{"compound": "SnGeSeTe", "space_group": "Pm", "system": "+5.4% shear deformation between [100] and [010]", "method": "HSE06@PBE", "computed band gap [eV]": 0.77}
{"compound": "RuNiAl₂", "space_group": "P4/mmm", "system": "+4.5% shear deformation between [100] and [001]", "method": "revPBE", "density of states within about 0.2 eV of the Fermi energy [states/eV per atom]": 0.342, "⟨v_F⟩ [10⁵ m/s]": 5.325}
{"compound": "Fe₂Co₃Ni₃", "space_group": "P4̄m2", "method": "r2SCAN+rVV10", "magnetic moment [μB per atom]": 1.60}
{"compound": "CoNi₃B₂", "space_group": "C2", "system": "-1.2% isotropic strain within the (100) plane", "method": "PBE", "density of states within about 0.4 eV of the Fermi energy [states/eV per atom]": 0.818, "spin polarisation of the electronic states near the Fermi level [%]": -5.03, "largest single-site spin moment (m_max) [Bohr magnetons]": 0.159, "E(ε) − E(0) [meV/atom]": 3.140, "average of the two in-plane principal stresses (tension taken as positive) [GPa]": -4.944}
{"compound": "hollandite-type MnO₂", "system": "FM", "method": "PBE", "atomic volume [Å³/atom]": 11.6, "experiment": "MnO2 (I4/m): volume = 11.43 Å³/atom (diffraction)"}
{"compound": "39R-SiC", "space_group": "R3m", "system": "+2.25% strain applied along the [0001] axis", "method": "PBEsol", "electron effective mass [m₀]": 0.49, "experiment": "unstrained SiC (α, wurtzite, P63mc): electron mass = 0.6 m_e"}
{"compound": "Mo₂Se₃Te", "space_group": "Pmm2", "system": "-1.5% isotropic strain within the (010) plane", "method": "PBE+D3(BJ)", "atomic volume [Å³/atom]": 20.4}
{"compound": "Sn₄S₃Se₄Te", "space_group": "P3m1", "method": "rev-vdW-DF2", "density of states within about 0.4 eV of the Fermi energy [states/eV per atom]": 0.189}
{"compound": "CdS", "space_group": "P63mc", "method": "rSCAN", "atomic volume [Å³/atom]": 25.4, "experiment": "CdS (F-43m): volume = 24.81 Å³/atom (diffraction)"}
{"compound": "3R-MoS₂", "system": "1.5 GPa", "method": "TASK", "computed minimum vertical band gap [eV]": 2.010}
{"compound": "ScGaO₃", "space_group": "C2/m", "system": "-1% strain applied along the [100] axis", "method": "PBEsol", "remark": "doubtful", "hole eff. mass (directional harmonic avg.) [m₀]": 1.323}
{"compound": "AuAgMg2", "space_group": "Fm-3m", "method": "PBEsol+D3(BJ)", "density of states within about 0.2 eV of the Fermi energy [states/eV per atom]": 0.275, "⟨v_F⟩ [10⁵ m/s]": 12.71}
{"compound": "Si5CGe4", "space_group": "I-4m2", "method": "GFN1-xTB (tight binding)", "computed band gap [eV]": 0.24}
{"compound": "Fe₇Ni", "space_group": "Im3̄m", "system": "+1.6% isotropic strain within the (111) plane", "method": "PBEsol", "density of states within about 0.2 eV of the Fermi energy [states/eV per atom]": 0.778, "spin polarisation of the electronic states near the Fermi level [%]": -38.17, "largest single-site spin moment (m_max) [Bohr magnetons]": 2.684}
{"compound": "Ga₃AlAs₄", "space_group": "Amm2", "method": "GFN1-xTB (tight binding)", "atomic volume [Å³/atom]": 23.4}
{"compound": "Mg6SeSTe4", "space_group": "C222", "method": "PBE+D3(BJ)", "computed band gap [eV]": 2.31}
{"compound": "MnFe₂Pt₃Ni₆", "space_group": "Pmm2", "system": "(100)-plane biaxial strain: +3.6%, cell clamped out of plane", "method": "AM05", "magnetic moment [μB per atom]": 1.20}
{"compound": "Si₆O", "space_group": "P3̄1m", "method": "GFN1-xTB (tight binding)", "remark": "doubtful: it relaxed to a cell whose proportions differ from the given one's by over 8%", "atomic volume [Å³/atom]": 15.9}
{"compound": "Lu₂O₃", "space_group": "P3̄m1", "method": "revPBE", "atomic volume [Å³/atom]": 13.4, "experiment": "Lu2O3 (I213): volume = 13.94 Å³/atom (diffraction)"}
{"compound": "GeSb2Se2Te2", "system": "sheet", "method": "HSE06", "computed minimum vertical band gap [eV]": 0.832}
{"compound": "FeCoNi", "space_group": "Imm2", "system": "+3% axial strain along [010] at fixed cross-section", "method": "PET-OMat-S (machine-learned potential)", "E(ε) − E(0) [meV/atom]": 2.021, "applied uniaxial stress (σ > 0 for tension) [GPa]": -0.553}
{"compound": "ferberite (FeWO4)", "space_group": "P2/c", "system": "+1.5% shear strain between [100] and [010]", "method": "PBEsol", "density of states within about 0.4 eV of the Fermi energy [states/eV per atom]": 0.465, "spin polarisation of the electronic states near the Fermi level [%]": -99.55, "largest single-site spin moment (m_max) [Bohr magnetons]": 3.541, "E(ε) − E(0) [meV/atom]": 0.367, "shear stress [GPa]": 0.770, "experiment": "FeWO4 (P2/c): ordered moment = 4.75 μB (for Fe, at 30 K, by neutron diffraction, on a powder)"}
{"compound": "Zn₂GeSiN₄", "space_group": "P2₁", "system": "+1.5% isotropic strain within the (001) plane", "method": "PBEsol", "a-axis lattice constant [Å]": 5.425, "unit cell dimension b [Å]": 5.179, "unit-cell parameter c [Å]": 6.266, "ρ [g/cm3]": 5.424, "avg. NN distance r_NN [Å]": 1.850, "minimum first-shell distance around Ge [Å]": 1.851}
{"compound": "Ge₅SiN₈", "space_group": "F4̄3m", "method": "PET-OMAD-S (machine-learned potential)", "atomic volume [Å³/atom]": 9.7}